Calculated properties

Al3GaP4 (P-43m), -1.6% biaxial strain in the (111) plane | DFT-PBE | lattice parameter a 5.462 Å | mass density 2.800 g/cm3 | mean NN distance 2.359 Å | minimum first-shell coordination distance d_min of P 2.358 Å | longest P–neighbour distance in the first coordination sphere 2.387 Å | out-of-plane strain ε⊥ for the (111) orientation 0.819 %
tin silicide (SnSi2) (I-4m2), +0.8% biaxial strain in the (110) plane | DFT (LDA) | energy difference ΔE with respect to the unstrained lattice 1.163 meV atom⁻¹ | average of the two in-plane principal stresses (tension taken as positive) 0.977 GPa
TiTaGeSi3 (C2), at 6 GPa | PBE+SOC | average DOS within approximately ±0.2 eV of the Fermi level 0.246 states/eV per atom
potassium cobalt oxide (K4CoO3) (Cc) | PBE+U | V/N 21.2 A^3/atom
ZrMoPt4Si6 (Pm) | PET-OMat-S (machine-learned potential) | Voigt–Reuss–Hill shear modulus 72.28 GPa | E_VRH 188.3 GPa
NbCo2Ru (P4/mmm) | r²SCAN+rVV10 | average DOS within approximately ±0.2 eV of the Fermi level 0.934 states/eV per atom | mean carrier speed at the Fermi energy 3.450 10⁵ m/s
copper scandium oxide (P4/mmm) | DFT (r2SCAN) (remark: doubtful: it includes the strain energy of another functional's geometry) | ΔEf -1.99 eV/atom
Hf3Zr3SiC2N3 (Cm) | MS2 | average DOS within approximately ±0.4 eV of the Fermi level 0.267 states/eV per atom
lead zirconium ruthenium oxide (Pb2ZrRuO6) (I4mm) | DFT-PBEsol | ΔEf -1.81 eV/atom
titanium chromium nitride (TiCrN2) (Imma) | PET-OMat-S (machine-learned potential) | ΔEf -1.10 eV/atom
Nb4TaVC2N4 (Cm) | DFT-PBEsol | computed energy band gap 0.00 eV
tungsten niobium silicide (WNbSi4) (Cmme) | PET-OMAD-S (machine-learned potential) | V/N 13.9 A^3/atom
indium gallium antimonide (In5GaSb6) (C2/m), at 2 GPa | MACE-MPA-0 (machine-learned potential) | V/N 26.8 A^3/atom
RbTl2Bi intermetallic (Fm-3m), on the lattice of KTl2Bi | PW91 (remark: without LO-TO splitting) | highest optical phonon frequency at Γ 94 1/cm
TaTe2 (Pa-3) | DFT-PBEsol | V/N 25.9 A^3/atom; vs observed: TaTe2 (C2/m): volume 26.32 Å³/atom (diffraction)
VNbCN (Pmm2) | r²SCAN+rVV10 (remark: doubtful: it includes the strain energy of another functional's geometry) | ΔEf -0.87 eV/atom
silica (I4/mmm), +1.5% biaxial strain in the (001) plane | DFT (r2SCAN) | lattice parameter a 9.075 Å | lattice constant c 5.163 Å | mass density 1.877 g/cm3 | mean NN distance 1.609 Å | minimum first-shell coordination distance d_min of O 1.605 Å | longest O–neighbour distance in the first coordination sphere 1.617 Å; vs observed: unstrained SiO2 (hexagonal): density 2650 kg/m³ (298 K)
indium(III) sulfide, 2D slab | SevenNet-0 (machine-learned potential) | in-plane ⟨Y2D⟩ 4.59 N/m
CdZnSi2O6 (R3) | DFT-PBE | computed energy band gap 3.08 eV
Zr3Hf5Si8 (Pmm2), at 2 GPa | DFT (r2SCAN) | V/N 17.5 A^3/atom
Cu6SnSb (Pmm2), -1.5% uniaxial strain along [001] | PBE+D3 (remark: doubtful) | energy difference ΔE with respect to the unstrained lattice 0.927 meV atom⁻¹
LiScSTe (Pmm2), -2% biaxial strain in the (001) plane | r²SCAN0 (remark: doubtful: the step to a band edge, which was taken from another method's bands, may not hold here) | computed minimum direct band gap 1.657 eV
barium zirconium hafnium oxide (Ba3ZrHf2O9) (P-3m1) | DFT-PBE | hole conductivity effective mass (directional harmonic mean) 1.138 m_0
Nb4As3P (C2) | PET-MAD-S 1.6+D3(BJ) (machine-learned potential) (remark: without LO-TO splitting) | highest optical phonon frequency at Γ 349 1/cm